Simulation summary

Ag₂Cr₂O₇ in P1̄ was studied in r²SCAN, where its G equals 14 GPa and its Young's modulus of elasticity equals 39 GPa.
The (100) surface of Ca2MnF6 in P42/mnm was studied in r²SCAN+U, where its surface energy equals 0.7 J/m².
A (001)-oriented surface of Ti₅NbC₄ in C2/m was studied in r²SCAN, where its surface energy equals 2.3 J/m².
A V_{Sr}⁰ center in Sr₂PdZn in R3m (Sr-rich) was studied in r²SCAN+rVV10, where its defect formation enthalpy ΔHf equals 2.1 eV.
A (103)-oriented surface of CaLaCo₄Ge₄ in P4/mmm was studied in r²SCAN, where its work function Φ equals 3.9 eV.
Within GGA-PBEsol, the (10-11) surface of Nb5Si3 in P63/mcm is found to have a surface energy of 2.5 J/m².
Within r²SCAN, a (112)-oriented surface of ScMnPt₆ in P4/mmm is found to have a surface energy of 1.8 J/m².
Within r²SCAN, AgZnInSe₃ in C222₁ is found to have a density ρ of 5.55 g cm⁻³, an energy relative to competing phases of 16 meV atom⁻¹ and an atomisation energy per atom of 3.01 eV per atom.
Within HSE, FeGeSbO₆ in P3̄1c is found to have a computed energy band gap of 3.5 eV.
Within r²SCAN, against HSE06's band edges, an Oᵢ center in SrCa₃Ti₄O₁₂ in Pm is found to have a donor ionisation energy (EC − ED) of 2.84 eV, an energy of the defect's acceptor level (E_VBM = 0) of 2.38 eV and a deepest defect level measured from the nearest band edge of 1.49 eV.
Within the study of doping limits (r²SCAN, against HSE06's band edges), AlGeO3 in P-31m is found to have an n-type doping limit below the CBM of 0.888 eV and a p-type pinning energy relative to the VBM of 2.06 eV.
Tl₄PbTe₃ in I4/mcm was studied in r²SCANh, where its computed energy band gap equals 0.8 eV. Experimentally, it has a band gap of 0.19 eV (tetragonal, single crystal, ellipsometry / UV-vis diffuse reflectance).
A Pd_{Al} center in CuAlTe₂ in I4̄2d was studied in the study of a defect (r²SCAN, against HSE06's band edges), where its defect formation energy at mid-gap under the most favorable growth conditions equals 0.82 eV.
Within r²SCAN+rVV10, a (001)-oriented surface of K₂Te₃ in Pnma is found to have a surface energy of 0.3 J/m².
Within r²SCAN+rVV10, Er₂Tl₃In₃ in Pmmm is found to have a K0 of 63 GPa.
Within r²SCAN, a (103)-oriented surface of Mg₄(CN₂)N₂ in Pnma (remark: perhaps lowered by a distortion) is found to have a surface energy of 1.3 J/m².